[DFT-r2SCAN] scheelite-type yttrium orthovanadate: cell volume per atom = 11.8 Å3/atom; vs experimental value: YVO4 (I41/amd): volume = 13.28 Å³/atom (diffraction)
[r²SCAN+U] Mg4Ni2GeO8 (I4/mmm): shear elastic modulus = 110 GPa, elastic modulus = 269 GPa
[DFT-r2SCAN] W4MnSi2 (Cmme): cell volume per atom = 14.0 Å3/atom
[DFT-r2SCAN] CrNiC (Pmc21): formation energy = 0.16 eV atom⁻¹
[DFT-r2SCAN] Ti2Se5 (P21/m): calculated density = 5.04 g/cm3, formation energy with respect to competing phases = 12 meV atom⁻¹, cohesive energy of the solid = 4.24 eV atom⁻¹
[DFT-r2SCAN] SrNb2O5 (P21): formation energy = -3.01 eV atom⁻¹
[r²SCAN+rVV10] SrAg2F4 (I4/mmm): magnetic moment per atom = 0.00 μB/atom
[DFT-r2SCAN] Mn2Co3Si (Cmmm): calculated density = 7.81 g/cm3, formation energy with respect to competing phases = 58 meV atom⁻¹, cohesive energy of the solid = 4.55 eV atom⁻¹, DOS at the Fermi level = 0.41 per eV per atom
[DFT-r2SCAN] PbPd2TiO5 (P21/c): calculated density = 7.75 g/cm3, cohesive energy of the solid = 4.95 eV atom⁻¹
[r²SCAN+DMFT at 600 K, paramagnetic] V2SiO4 (Pnma), double counting: following, bands: r2scan, kelvin: 600: paramagnetic DFT+DMFT gap = 3.5 eV, max. long-lived local moment mz (DMFT, PM phase) = 2.95 μB, largest equal-time local moment ⟨m_z²⟩^(1/2) from dynamical mean-field theory (DMFT) = 3.01 μB
[PET-OMat, harmonic, on a structure that the potential relaxed and DFT didn't] Ag4RuO5 (P-1): frequency of the softest zone-centre optic mode with a machine-learning interatomic potential (negative when imaginary) = 40 cm-1, MLIP highest zone-center phonon frequency without the non-analytical correction = 636 cm-1, minimum phonon frequency over cell-doubling q-points with a machine-learned interatomic potential (negative values denote imaginary frequencies) = 21 cm-1, largest imaginary phonon frequency from a machine-learning potential (given as negative, 0 if none) = 0 cm-1, maximum phonon frequency (machine-learning potential) = 641 cm-1, mean phonon frequency ⟨ω⟩ (MLIP) = 248 cm-1
[r²SCAN+rVV10] 1T-tantalum(IV) sulfide (P-3m1), treated as non-magnetic: formation energy = -1.19 eV atom⁻¹; vs experimental value: TaS2 (phase not stated): formation enthalpy = -84.6 kcal/mol, or -1.22 eV/atom (298 K)
[DFT-HSE06] CrS (C2/c): magnetic moment per atom = 0.00 μB/atom
[DFT-r2SCAN] YMgFeCoGe2 (P-4m2): calculated density = 5.88 g/cm3, formation energy with respect to competing phases = 130 meV atom⁻¹, cohesive energy of the solid = 4.21 eV atom⁻¹, DOS at the Fermi level = 0.37 per eV per atom
[PBEsol+U+V] CuPdO2 (Cmme), element: Cu: average linear-response Hubbard U = 9.23 eV, linear-response inter-site V averaged over the ligands = 1.00 eV, d-projected weight at the valence-band maximum (VBM) within PBEsol+U+V = 21 %
[DFT-r2SCAN] PuNi3-type ThFe3 (R-3m): largest atomic magnetic moment = 2.75 μB, saturation magnetic polarisation Js = 1.16 T, modulus of the electron spin polarization P(EF) = 45 %, FM stabilisation energy against the most favourable competing order = 20 meV per magnetic atom; vs experimental value: saturation moment per atom = 1.03 μB (PuNi3 type, 0 K)
[r²SCAN+U] MnCrOF2 (P-1): largest atomic magnetic moment = 4.09 μB, saturation magnetic polarisation Js = 0.00 T, FM stabilisation energy against the most favourable competing order = -43 meV per magnetic atom
[DFT-r2SCAN] Mn4Co (R-3m), (20-25) surface plane: γ_surf = 1.82 J m⁻²
[DFT-HSE06] NaScGeS4 (C2/m): calculated band-gap energy = 2.85 eV
[r²SCAN+rVV10] Ti2AuZnSb3 (Cm): cell volume per atom = 20.1 Å3/atom
[DFT-r2SCAN] Y2ScO3N (R3m): shear elastic modulus = 77 GPa, elastic modulus = 200 GPa
[DFT-r2SCAN] Ba3B2 (C2/m): calculated density = 3.66 g/cm3, cohesive energy of the solid = 3.86 eV atom⁻¹, DOS at the Fermi level = 0.39 per eV per atom
[DFT-PBEsol] cubic perovskite potassium tantalum oxide: calculated density = 7.03 g/cm3, formation energy with respect to competing phases = -79 meV atom⁻¹; vs experimental value: density = 7.022 g/cm³ (cubic perovskite, calculated from crystal structure)
[DFT-r2SCAN] ordered Sr0.5Ca0.5S (P4/nmm): compression modulus = 56 GPa
[DFT-r2SCAN] ScMnC2 (P63/mmc): largest atomic magnetic moment = 2.51 μB, saturation magnetic polarisation Js = 0.00 T, modulus of the electron spin polarization P(EF) = 0.00 %, FM stabilisation energy against the most favourable competing order = -9 meV per magnetic atom
[DFT-r2SCAN] lithium orthoniobate (C2/m): magnetic moment per atom = 0.00 μB/atom
[DFT-PBEsol] NiPd2Au (P4/mmm): shear elastic modulus = 64 GPa, elastic modulus = 174 GPa
[DFT-r2SCAN] Cu3AlO6 (R3): cell volume per atom = 9.2 Å3/atom
[r²SCAN0] Li2Ca2NdYF12 (Pc): cell volume per atom = 11.6 Å3/atom
[DFT-r2SCAN] LaFeN2 (P3121): cell volume per atom = 14.8 Å3/atom
[r²SCAN+U] Gd2Ni2O5 (Pbam) (remark: the magnetic order is undecided): saturation magnetic polarisation Js = 0.00 T, FM stabilisation energy against the most favourable competing order = -35 meV per magnetic atom
[DFT-PBEsol] Ti2In (P63/mmc): cell volume per atom = 17.9 Å3/atom